According to r²SCAN, Al₄AsN₃ (space group Cm) has an energy of formation of -1.0 eV per atom.

At the revTPSS level, FeCoNi2B2 (space group Fmm2) shows a density of states within about 0.2 eV of the Fermi level of 0.841 states/eV per atom, a spin polarisation near the Fermi level of -38.49 % and a largest spin moment on one atom of 2.071 μB.

According to r2SCAN+D3(BJ), InGaS2 (space group P3m1) has a hole mass (harmonic mean over directions) of 0.401 m_e.

According to PBE, N₄NbW₂Zr (space group Pmm2) (-0.5% biaxial strain in the (001) plane) has a density of states within about 0.2 eV of the Fermi level of 0.268 states/eV per atom.

According to PBE+D3(BJ), GePtS₂Se₂ (space group P3m1) (-3% biaxial strain in the (0001) plane) has a strain normal to the (0001) plane of 4.813 %.

According to PBEsol, Co3S4 (space group Fd-3m) has a volume of 14 Å³ per atom. Experimentally, it has a volume of 14.84 Å³/atom (diffraction).

According to revPBE, HfO₆Zr₂ (space group C2) has a volume of 26 Å³ per atom.

At the B3LYP level, Hg₃SSeTe (space group Imm2) shows a theoretical smallest direct gap of 0.363 eV.

At the PBEsol level, a freestanding sheet of ordered Hf₀.₅Zr₀.₅Se₃ (+2% biaxial strain in its plane) shows an energy relative to the unstrained cell of 6.909 meV/atom and a mean in-plane stress, positive in tension of 2.208 N/m.

At the SevenNet-0 (machine-learned potential) level, CrN₄V₂W (space group P3̄m1) shows a bulk modulus of 281 GPa.

According to LDA, MoAs (space group P63/mmc) has a density of states within about 0.2 eV of the Fermi level of 0.467 states/eV per atom.

At the r²SCAN level, α-CsI₃Sn (+2.4% uniaxial strain along [111]) shows a volume of 49 Å³ per atom. In experiments on unstrained CsI3Sn (Pnma), the volume is 43.59 Å³/atom (300 K, diffraction).